r2SCAN meta-GGA run on triclinic CuAl2SeTe3 (#1) finished: bulk modulus = 35 GPa
HSE06 hybrid DFT run on cubic V2MoCr intermetallic (#216), +1.5% biaxial strain in the (001) plane finished: theoretical band gap = 0.00 eV
r2SCAN meta-GGA run on tetragonal calcium tin sulfide (CaSnS2) (#123), on the lattice of CaSnSe2 finished: lowest optical phonon at the zone centre (negative if imaginary) = -125.9 cm⁻¹
rVV10 run on InGa3Te3Se (P3m1) finished: energy of formation = -0.36 eV/atom
HSE06 hybrid DFT run on monoclinic hafnium tin oxide (HfSnO4) (#13) finished: theoretical band gap = 5.22 eV
rev-vdW-DF2 run on trigonal ordered InP0.75As0.25 (#156) finished: volume = 27.2 Å³/atom
HSE06 hybrid DFT run on monoclinic cobalt(III) bromide (#12), on the lattice of IrBr3 finished: theoretical smallest direct gap = 2.635 eV
r2SCAN+D3(BJ)-ATM run on AuCu (Pmma) finished: volume = 14.4 Å³/atom; vs expt.: AuCu (P4/mmm): volume 14.39 Å³/atom (diffraction)
AM05 run on BaAuZn2Sn (I4mm) finished: volume = 23.5 Å³/atom
vdW-DF-cx run on trigonal cobalt tin germanide (Co2SnGe2) (#164) finished: energy of formation = -0.10 eV/atom
r2SCAN+D3(BJ) run on hexagonal ordered GaTe0.5S0.5 (#186), at 2 GPa finished: volume = 24.4 Å³/atom
r2SCAN meta-GGA run on orthorhombic ordered MoSb0.5P0.5 (#31) finished: electron-phonon coupling constant λ = 0.563, electrons' mean free path at 300 K = 3.095 nm